{"compound": "Sc2V3O8", "space_group": "Cmc21", "method": "DFT (r2SCAN)", "V/N [A^3/atom]": 11.2}
{"compound": "Sc5As2Se4", "space_group": "No. 12", "method": "r2SCAN+rVV10", "V/N [A^3/atom]": 21.9}
{"compound": "Li3RuO4", "space_group": "No. 13", "method": "DFT (r2SCAN)", "V/N [A^3/atom]": 8.9, "measured": "volume 8.96 Å³/atom (293 K, diffraction)"}
{"compound": "Sm2Ti2O7", "space_group": "No. 227", "method": "DFT (PBEsol)", "V/N [A^3/atom]": 12.0}
{"compound": "Zn3Al2Se6", "space_group": "No. 5", "method": "r2SCAN+rVV10", "V/N [A^3/atom]": 23.3}
{"compound": "Pd3Ge2", "space_group": "No. 63", "method": "r2SCAN+rVV10", "V/N [A^3/atom]": 15.6}
{"compound": "Zr6CoBi2", "space_group": "No. 189", "method": "DFT (r2SCAN)", "V/N [A^3/atom]": 22.1}
{"compound": "YPb2", "space_group": "No. 141", "method": "DFT (r2SCAN)", "V/N [A^3/atom]": 28.4, "measured": "YPb2 (Cmcm): volume 27.77 Å³/atom (diffraction)"}
{"compound": "BaLaGa3O7", "space_group": "No. 35", "method": "DFT (r2SCAN)", "V/N [A^3/atom]": 15.1}
{"compound": "GaV4S8", "space_group": "F-43m", "method": "DFT (r2SCAN)", "V/N [A^3/atom]": 17.6, "measured": "volume 17.34 Å³/atom (diffraction)"}
{"compound": "cubic Sc2O3", "space_group": "Ia-3", "method": "DFT (r2SCAN)", "V/N [A^3/atom]": 11.9, "measured": "volume 11.96 Å³/atom (diffraction)"}
{"compound": "La3SbN2", "space_group": "No. 63", "method": "DFT (r2SCAN)", "V/N [A^3/atom]": 27.7}
{"compound": "Li2ZrN2", "space_group": "No. 164", "method": "rev-vdW-DF2", "V/N [A^3/atom]": 10.1}
{"compound": "Ta2Cr2C3", "space_group": "No. 12", "method": "DFT (PBEsol)", "V/N [A^3/atom]": 10.7}
{"compound": "Rh3Sn2", "space_group": "No. 164", "method": "DFT (r2SCAN)", "V/N [A^3/atom]": 17.8}
{"compound": "CaHgSi2P4", "space_group": "No. 82", "method": "r2SCANh", "V/N [A^3/atom]": 22.1}